First-principles data

r²SCAN predicts that ordered Hf0.5Zr0.5O2 (space group P2_1/c, #14) has a crystal density of 7.308 g/cm³, a mean nearest-neighbour distance of 2.083 Å, a lattice constant a of 5.823 Å, a b of 4.843 Å, a cell parameter along the c axis of 5.821 Å and a lattice parameter β (conventional cell) of 112.5 deg. PBEsol gives LaRu4Sb12 (space group Im-3) a lattice constant a of 9.267 Å, a crystal density of 8.365 g/cm³ and a mean nearest-neighbour distance of 2.656 Å. Measurements on LaRu4Sb12 (Im-3) find a = 9.27 Å (X-ray diffraction). rev-vdW-DF2 predicts that potassium oxide (K2O) (space group P4_2/mnm, #136) has an electron effective mass of 0.35 m_0. HLE17 predicts that MgBeCd2Te4 (space group P3m1) has a hole conductivity effective mass (directional harmonic mean) of 0.447 m_0. rev-vdW-DF2 predicts that sulfur dioxide (SO2) (space group Aea2, #41) (+0.8% uniaxial strain parallel to [100]) (remark: doubtful: two programs disagree under rev-vdW-DF2) has an atomic volume of 17 A^3/atom. Measurements on unstrained SO2 (Aea2) find a volume of 18.45 Å³/atom (143 K, diffraction). r²SCAN predicts that MgZn5S6 (space group C222) (-1% uniaxial strain along [001]) has a lattice constant a of 5.452 Å, a b of 16.37 Å, a cell parameter along the c axis of 5.374 Å, a crystal density of 3.764 g/cm³, a mean nearest-neighbour distance of 2.342 Å and a shortest Mg–neighbor distance in the first coordination shell of 2.419 Å. HSE06+D3(BJ) predicts that C8H8Br4 (space group P21/c) (at 0.5 GPa) (remark: doubtful) has an electron effective mass of 2.02 m_0. HSE06 gives Lu6In2N (space group Fm-3m, #225) (in the Sc6In2N lattice) a theoretical energy gap of 0.0 eV. PBEsol gives FeHg2SeTe2 (space group C2/m, #12) a formation enthalpy of 0.0 eV per atom. rev-vdW-DF2 predicts that Hf2TiS4Se2 (space group Cm, #8) has an atomic volume of 22 A^3/atom. LDA predicts that HfZr4In (space group P4/mmm, #123) has a DOS near EF (about ±0.2 eV) of 1.083 states/eV per atom. PBEsol gives ordered Sn0.5Ge0.5Si2N4 (space group Pm, #6) (+1% uniaxial strain parallel to [100]) an atomic volume of 12 A^3/atom. HISS gives ordered CaGe2Se1.5S1.5 (space group P2/m, #10) an electron effective mass of 0.25 m_0. BLYP gives Co3Cu3Sn2 (space group Pmmm, #47) a theoretical energy gap of 0.0 eV. PET-OMat-S (machine-learned potential) gives MgFe2Pd9 (space group I4/mmm, #139) a formation enthalpy of -0.2 eV per atom. r2SCAN+rVV10 gives Fe2B3 (space group Cmcm, #63) a formation enthalpy of -0.1 eV per atom.